DFT results

Crystal	Symmetry	Case	expt.	Method	Calculated widest gap near the Fermi level [eV]	Calculated gap between filled and empty levels [eV]
Zn5CdS5Se	Cm	neutral vacancy on the S sublattice (VS) (site 5 of 5), supercell size: 36 atoms	-	r2SCAN+D4	1.978	1.978
CdZn5Se6	C222	-	CdZn5Se6 (alloy, F-43m): band gap = 2.43 eV (295 K, free-exciton photoluminescence)	TASK	2.646	2.646